DFT results

silver cadmium tin telluride Ag2CdSnTe4 in I-42m, no. 121, neutral Ag vacancy defect (VAg); r2SCAN+rVV10; change in total supercell magnetisation on introducing a vacancy: 0.00 μB
calcium tantalum vanadium oxide Ca7Ta32VO88 in P312, no. 149; DFT-r2SCAN (remark: the magnetic order is undecided); magnetic moment per atom: 0.02 Bohr magnetons per atom
yttrium silver silicide Y5Ag2Si2 in Cmce, no. 64; DFT-r2SCAN; formation energy from the elements: -0.54 eV/atom
indium gallium nitride InGa3N4 in Cm, no. 8; DD-RSH-CAM with spin-orbit coupling; theoretical bandgap energy: 2.44 eV; vs measured: InGa3N4 (alloy, P63mc): band gap = 2.55 eV (film, 105 nm, 295 K, optical transmission)
Fe3Pd8 intermetallic in C2/m, no. 12; r2SCAN+rVV10; volume: 14.2 Å^3/atom
thorium nickel silicide ThNi5Si3 in Cmcm, no. 63; DFT-r2SCAN; magnetic moment per atom: 0.00 Bohr magnetons per atom
marcasite FeTe2 in Pnnm, Co on Fe's site; a hydrogen-like model (on r2SCAN's band mass) (remark: a hydrogen-like estimate); donor level below the CBM: 0.01 eV; ionization energy of the deepest defect level, measured from the nearer band edge: 0.01 eV
AgBiGeTe3 in Imm2, no. 44; r2SCAN+rVV10; magnetic moment per atom: 0.00 Bohr magnetons per atom
ZrPt2Cu intermetallic in P4/mmm, no. 123, (212) surface; DFT-r2SCAN; E_vac − EF: 4.35 eV
AgGeAsS in R3m, no. 160, (0001) surface; BEEF-vdW, on RPBE's structures; COOH adsorption energy (BEEF-vdW): -0.05 eV; BEEF-vdW adsorption energy difference (COOH minus HCOO): 0.27 eV; HCOO adsorption energy (BEEF-vdW): -0.31 eV
MgGa2GeN4 in Pmn21; DFT-r2SCAN; volumetric mass density: 5.26 g/cm³; energy relative to competing phases: 4 meV per atom; cohesive energy of the solid: 4.49 eV/atom
dolomite CaMg(CO3)2 in R-3, no. 148; DFT-HSE06; theoretical bandgap energy: 7.23 eV
Fe15Ir intermetallic in Pm-3m, no. 221, interstitial N atom (N_{i}); DFT-r2SCAN; binding energy for single-N insertion: 0.22 eV; effective volume of one added nitrogen atom: 7.8 Å³; change in total magnetization of the cell upon insertion of one N atom: -1.24 μB
Ba12PtAu6 intermetallic in R-3, no. 148, (01-12) surface; DFT-r2SCAN; E_vac − EF: 2.26 eV
Ag2PbHgTe3S in Cm, no. 8; r2SCAN+rVV10; formation energy from the elements: -0.10 eV/atom
GeS in Cmcm, no. 63; QSGW; lowest direct quasiparticle bandgap at the QSGW level: 1.29 eV; vs measured: GeS (Pnma): smallest direct gap = 1.59 eV (single crystal, 295 K, photoreflectance)